Simulation summary

r2SCAN predicts that La2Ni4CuSn3 (P-4m2, No. 115) has a heat of formation of -0.5 eV per atom. r2SCAN+U gives CuMnAsO6 (P-31c, No. 163) a heat of formation of -1.2 eV per atom. r2SCAN predicts that La2Al7 (P-3m1, No. 164) has a heat of formation of -0.4 eV per atom. r2SCAN+rVV10 predicts that C5H5N5O2 (P-1, No. 2) has a heat of formation of 0.0 eV per atom. r2SCAN gives Yb5Fe4Al17Si6 (P4/mmm) a heat of formation of -0.3 eV per atom. r2SCAN gives L12 Pt3Sn a heat of formation of -0.4 eV per atom. In the lab, Pt3Sn (Pm-3m) shows a formation enthalpy of -200.8 kJ/mol (298 K, direct calorimetry). r2SCAN+rVV10 gives NaLiPuCl5 (C2/c, No. 15) a heat of formation of -2.2 eV per atom. r2SCAN+rVV10 predicts that In2ZrBr2Cl4 (C2/m, No. 12) has a heat of formation of -1.5 eV per atom.